Calculated properties

Formula & Space group & System & expt. & Functional & Remark & Result \\
\hline
SnSi3 & P1 & Al substituting for Si (site 9 of 9), 1 in 18 & - & SevenNet-0 (machine-learned potential) & - & substitution energy -0.1 eV \\
Hf₃SSe₃Te₂ & Cm & - & - & r2SCAN+D3(BJ) & - & computed band gap 0.2 eV \\
LiMgPdSn-type RuFeCoSi & - & (110) face, 4.0 Å thick & - & LDA & - & density of states within about 0.2 eV of the Fermi level 0.890 states/eV per atom; spin polarisation near the Fermi level -13.30 %; largest spin moment on one atom 2.598 μB \\
In₃AlTeSe₃ & P3m1 & - & - & PBE+D3(BJ) & - & lattice constant a 4.015 Å; lattice constant c 16.63 Å; density 5.262 g/cm³; mean distance to the nearest neighbour 2.640 Å; mean distance from Al to its 4 nearest neighbours 2.562 Å \\
Be₄NiSi & F4̄3m & germanium substituting for silicon (GeSi), on 1 of 8 sublattice sites & - & PBEsol & - & substitution energy 0.6 eV \\
scheelite-type barium molybdate(VI) & I4₁/a & - & static permittivity = 9.84 (microwave dielectric measurement) & PBE & - & static permittivity 10 \\
Mg₂ZnAs₂P₄ & P4̄2m & - & - & PET-MAD-S 1.6 (machine-learned potential) & doubtful: the cell and its end members may not have kept one structure & energy of mixing from Mg3As2P4 and Zn3As2P4 in the P-43m structure 3.180 meV/atom \\
RbKAl₂F₈ & Cmmm & - & - & MS2 & doubtful: it includes the strain energy of another functional's geometry & energy of mixing from KAlF4 and RbAlF4 in the P4/mbm structure 1.646 meV/atom \\
ZnCdAl4Se8 & C2 & - & - & r2SCAN & - & mean distance from Cd to its 4 nearest neighbours 2.636 Å; mean distance from Zn to its 4 nearest neighbours 2.493 Å \\
zinc-blende gallium(III) phosphide & - & - & volume = 20.24 Å³/atom (diffraction) & PBEsol & - & volume 20 Å³ per atom \\
SnSO & Pna21 & - & - & MACE-MPA-0+D3(BJ) (machine-learned potential) & doubtful: it relaxed to a cell whose proportions differ from the given one's by over 8% & energy of mixing from SnO2 and SnS2 in the Pbcn structure 177.5 meV/atom \\
rutile-type silicon dioxide & - & (110) face, 6.0 Å thick & bulk SiO2 (P42/mnm): optical gap = 8.75 eV (single crystal, 290 K, optical absorption threshold) & HSE06@PBE & - & computed band gap 6.1 eV \\
MnHgSeTe & P3m1 & (112̄0) face, 6.6 Å thick & - & PBEsol & not the ground state & mean distance to the nearest neighbour 2.539 Å; distance between the film's outermost nuclei 4.764 Å; shortest distance between two atoms 2.422 Å \\
GeSi₂N₄ & P2₁/m & (010) face, 4.5 Å thick & - & PBE & - & electron affinity 5.4 eV \\
MgZn₂Cd₃O₆ & P3m1 & - & - & r2SCAN & - & hole mass (harmonic mean over directions) 0.492 m_e \\
Cr2VAs2I2 & C2/m & - & - & PBEsol & - & net moment 1.3 μB per atom \\